{"compound": "LaCuCdAs₂ (lanthanum copper cadmium arsenide)", "space_group": "P3m1", "method": "DFT-HSE06", "enthalpy of formation [eV per atom]": -0.84}
{"compound": "La-Rh-Ag-In compound La₄RhAg₂In", "space_group": "R3̄m", "method": "DFT-r2SCAN", "enthalpy of formation [eV per atom]": -0.52}
{"compound": "WSTe", "space_group": "Cm", "method": "SevenNet-0 (machine-learned potential)", "remark": "doubtful: it includes the strain energy of another functional's geometry", "enthalpy of formation [eV per atom]": -0.47}
{"compound": "Heusler FeCo₂Ga", "method": "BEEF-vdW", "enthalpy of formation [eV per atom]": -0.23, "experiment": "formation enthalpy -103 kJ/mol (give or take 0.027, at 298 K, by direct synthesis calorimetry)"}
{"compound": "Ru-Rh-Co compound RuRh₃Co₂", "space_group": "P3m1", "method": "DFT-PBEsol", "enthalpy of formation [eV per atom]": 0.09}
{"compound": "Ba-Pd-Ag-Ga compound BaPdAgGa", "space_group": "R3m", "method": "TPSS", "remark": "doubtful: it includes the strain energy of another functional's geometry", "enthalpy of formation [eV per atom]": -0.43}
{"compound": "BaNiSnGe₂ (barium nickel tin germanide)", "space_group": "I4mm", "method": "DFT-PBEsol", "enthalpy of formation [eV per atom]": -0.50}
{"compound": "In₄AlN₃As₂", "space_group": "Cm", "method": "DFT-HSE06", "enthalpy of formation [eV per atom]": -0.12}
{"compound": "MnAu6Zn", "space_group": "C2/m", "method": "MS1", "remark": "doubtful: it includes the strain energy of another functional's geometry", "enthalpy of formation [eV per atom]": -0.21}
{"compound": "GaAlBP₃", "space_group": "Cm", "method": "DFT (LDA)", "enthalpy of formation [eV per atom]": -0.34}
{"compound": "In4AlPBi4", "space_group": "Imm2", "method": "PET-OMAD-S (machine-learned potential)", "enthalpy of formation [eV per atom]": 0.03}
{"compound": "W-Cr-Mn compound W₂CrMn₃", "space_group": "R3̄m", "method": "DFT (LDA)", "remark": "doubtful: it includes the strain energy of another functional's geometry", "enthalpy of formation [eV per atom]": -0.08}
{"compound": "ZnHfO₃ (zinc hafnium oxide)", "space_group": "R3̄", "method": "DFT-HSE06", "remark": "doubtful: it includes the strain energy of another functional's geometry", "enthalpy of formation [eV per atom]": -2.77}
{"compound": "Mo2Ga3Si", "space_group": "Fdd2", "method": "SevenNet-0 (machine-learned potential)", "remark": "doubtful: it relaxed to a cell whose proportions differ from the given one's by over 8%", "enthalpy of formation [eV per atom]": -0.26}
{"compound": "C₁₆H₂₂Br₆F₂As₂Sn", "space_group": "P1̄", "method": "r²SCAN+D3(BJ)", "enthalpy of formation [eV per atom]": -0.31}
{"compound": "BaBi₂O₆ (barium bismuth oxide)", "space_group": "C2/c", "method": "DFT-PBEsol", "remark": "doubtful: it relaxed to a cell whose proportions differ from the given one's by over 8%", "enthalpy of formation [eV per atom]": -1.45}